crystal, space group, system, lab value, functional, remark, result
CaSr2O3, "P-3m1, trigonal", -1.2% biaxial strain parallel to (0001), -, PBE, -, V/N 16.2 Å^3/atom
ZnCdMg2O4, "P4/mmm, tetragonal", +1% uniaxial deformation along [110], -, PBE, -, cell parameter a 4.475 Å; lattice parameter c 4.437 Å; crystal density 5.428 g cm⁻³; ⟨d_NN⟩ 2.219 Å; minimum first-shell distance around Zn 2.219 Å; maximum first-shell Zn–neighbour separation r_max 2.237 Å
Ti2Ni, I4/mcm, -, Ti2Ni (Fd-3m): volume 15.11 Å³/atom (diffraction), PBEsol, -, V/N 14.3 Å^3/atom
La2Sb2TeSe, P21/m, at 3 GPa, -, PBEsol, -, calculated VBM–CBM gap 0.00 eV
damiaoite (In2Pt), -, +1% biaxial strain parallel to (001), unstrained In2Pt (Fm-3m): volume 21.37 Å³/atom (diffraction), PBEsol, -, V/N 21.7 Å^3/atom
SiTa, "I-4m2, tetragonal", -, -, PW91, -, V/N 17.0 Å^3/atom
GeSb2STe3, -, "isolated sheet, uniaxial strain ε_yy = -1.5%, y in-plane and ⊥ shortest lattice vector", -, HSE03, -, calculated VBM–CBM gap 0.50 eV
magnesium zirconate, "I4/mcm, tetragonal", -, -, PBEsol, -, V/N 12.4 Å^3/atom
silicon, -, under 8 GPa pressure, "Si (diamond, Fd-3m) at ambient pressure: bulk modulus 98.8 GPa", PBE, -, bulk modulus B 121 GPa
CsLuF4, R-3m, -, -, PBEsol, doubtful, ⟨d_NN⟩ 2.284 Å; cell parameter a 3.920 Å
GaIn3Se3S, "P3m1, trigonal", -1.5% biaxial strain parallel to (0001), -, PBE+D3, -, average electron effective mass 0.11 m_0
CdZn3Te4, P-43m, -, -, r2SCAN+D3(BJ), -, bulk modulus B 49 GPa